{"compound": "InOF", "space_group": "Fddd, No. 70", "system": "(010)-plane biaxial strain: +1.5%", "experiment": "InOF (Fddd): a = 7.039, b = 8.356, c = 10.186 Å (diffraction, on the paper's own axes); unstrained InOF (Fddd): density 6.6 g/cm³", "method": "PBE", "lattice parameter along the a axis [angstrom]": 7.248, "b-axis lattice constant [angstrom]": 8.349, "unit-cell parameter c [angstrom]": 10.48, "mass per unit volume [g/cm^3]": 6.278, "avg. NN distance r_NN [angstrom]": 2.169, "shortest F–neighbor distance in the first coordination shell [angstrom]": 2.153}
{"compound": "LiLaTiNbO6", "space_group": "F-43m", "method": "SevenNet-0 (machine-learned potential)", "lowest Γ-point phonon frequency excluding acoustic modes (imaginary reported as negative) [cm⁻¹]": -199.6}
{"compound": "ordered CdS0.75Se0.25", "space_group": "Cm, No. 8", "system": "pressure: 6 GPa", "method": "LDA", "computed direct band gap [eV]": 0.797}
{"compound": "TaWC2", "space_group": "R-3m, No. 166", "system": "(10-10)-plane biaxial strain: -3%", "method": "PBE", "density of states N(E) averaged over approximately E_F ± 0.2 eV [states/eV per atom]": 0.387, "Fermi velocity averaged over the Fermi surface [10⁵ m/s]": 7.121, "strain energy E_s [meV per atom]": 41.29, "average in-plane normal stress (+ tensile, − compressive) [GPa]": -20.64}
{"compound": "Fe7Pt", "space_group": "Cmmm, No. 65", "method": "MACE-MPA-0 (machine-learned potential)", "formation energy [eV atom⁻¹]": 0.0}
{"compound": "L10 NiFe", "space_group": "P4/mmm", "system": "started as P4/mmm", "experiment": "Fe0.5Ni0.5 (alloy, Fm-3m): saturation moment per atom 1.69 μB (experimental value quoted from Swartzendruber et al.)", "method": "PBEsol", "total magnetic moment per atom [μ_B/atom]": 1.6}
{"compound": "Cd2SSe", "space_group": "P3m1", "system": "at 0.5 GPa", "method": "PBEsol", "ΔV/V_0 [%]": -0.849}
{"compound": "Pb4BeS4Se", "space_group": "Cm, No. 8", "method": "PBE", "conduction-band effective mass [m_0]": 0.33}
{"compound": "ordered Mg0.5Zn0.5O", "space_group": "P4/mmm, No. 123", "system": "+3% biaxial strain parallel to (001), zero out-of-plane strain", "method": "PBEsol", "ε(0)": 25}
{"compound": "MnCo7", "space_group": "P4/mmm, No. 123", "method": "PBEsol", "lattice parameter along the a axis [angstrom]": 5.601, "unit-cell parameter c [angstrom]": 2.740, "mass per unit volume [g/cm^3]": 9.031, "avg. NN distance r_NN [angstrom]": 2.407, "shortest Co–neighbor distance in the first coordination shell [angstrom]": 2.405, "d_max from Co to its first coordination shell [angstrom]": 2.411}
{"compound": "LaTaO4", "space_group": "Cmmm, No. 65", "method": "PBE", "remark": "doubtful: it includes the strain energy of another functional's geometry", "formation energy [eV atom⁻¹]": -3.0}
{"compound": "TiMoSSe3", "space_group": "P3m1, No. 156", "method": "rev-vdW-DF2", "formation energy [eV atom⁻¹]": -0.9}
{"compound": "Pb2FeTaO6", "space_group": "P4/mmm, No. 123", "system": "(001)-plane biaxial strain: +2.4%", "method": "PET-OMat-S (machine-learned potential)", "remark": "not the ground state", "volume per atom [A^3/atom]": 14}
{"compound": "LaAgSTe", "space_group": "P21/c", "system": "+1.6% biaxial strain in the (010) plane", "method": "PBEsol", "computed bandgap energy [eV]": 0.7}
{"compound": "BaPbGe2O6", "space_group": "P4/mmm, No. 123", "method": "PBEsol", "remark": "without LO-TO splitting", "maximum zone-center phonon frequency (no LO-TO splitting) [cm⁻¹]": 616}
{"compound": "TaW3C2", "space_group": "P63/mmc, No. 194", "system": "(10-10)-plane biaxial strain: -0.75%", "method": "PBEsol", "computed bandgap energy [eV]": 0.0}